DFT results

1. rhombohedral Zn3Cd2S2Te3 (space group R3m, rhombohedral), +0.8% biaxial strain in the (0001) plane: DFT-r2SCAN (remark: without LO-TO splitting) highest-frequency Γ mode without LO–TO splitting 311 cm⁻¹
2. tetragonal Au-Sn compound Au4Sn3 (space group I4/mmm, tetragonal): PET-OMat-S (machine-learned potential) (remark: without LO-TO splitting) highest-frequency Γ mode without LO–TO splitting 110 cm⁻¹
3. tetragonal GaInRbCsO4 (space group I-4, tetragonal): DFT-PBEsol (remark: without LO-TO splitting) highest-frequency Γ mode without LO–TO splitting 708 cm⁻¹
4. 1T-HfS2 (space group P-3m1), at 2 GPa: rVV10 (remark: without LO-TO splitting) highest-frequency Γ mode without LO–TO splitting 334 cm⁻¹ [experiment: HfS2 (1T, P-3m1) at ambient pressure: highest zone-centre phonon = 340.2 cm⁻¹ (300 K, Raman scattering)]
5. tetragonal Fe-Pt-Ni compound FePtNi (space group I4mm, tetragonal), +2.4% biaxial strain in the (110) plane: DFT-PBEsol (remark: without LO-TO splitting) highest-frequency Γ mode without LO–TO splitting 273 cm⁻¹
6. cubic barium hexafluorotitanate (space group Fm-3m, cubic): DFT-r2SCAN (remark: without LO-TO splitting) highest-frequency Γ mode without LO–TO splitting 631 cm⁻¹
7. Mg2Ni4AsP3 (space group Amm2), +1.8% shear strain between [100] and [001]: DFT-r2SCAN (remark: without LO-TO splitting) highest-frequency Γ mode without LO–TO splitting 481 cm⁻¹
8. MgHgIn2F10 (space group P-1): DFT-PBEsol (remark: without LO-TO splitting) highest-frequency Γ mode without LO–TO splitting 566 cm⁻¹
9. Cd7S5Te2 (space group R3m): PET-MAD-S 1.6 (machine-learned potential) (remark: without LO-TO splitting) highest-frequency Γ mode without LO–TO splitting 293 cm⁻¹
10. C40 tungsten disilicide, +1% uniaxial strain along [1-100]: MACE-MPA-0 (machine-learned potential) (remark: without LO-TO splitting) highest-frequency Γ mode without LO–TO splitting 432 cm⁻¹ [experiment: WSi2 (I4/mmm): highest zone-centre phonon = 450 cm⁻¹ (film, Raman scattering)]
11. hexagonal Cd-Ag-Bi compound CdAgBi (space group P6_3mc, hexagonal), on the lattice of SrAgBi: DFT-PBEsol (remark: without LO-TO splitting) highest-frequency Γ mode without LO–TO splitting 131 cm⁻¹
12. SrCuNiZn2 (space group Cmcm): MACE-MPA-0 (machine-learned potential) (remark: without LO-TO splitting) highest-frequency Γ mode without LO–TO splitting 183 cm⁻¹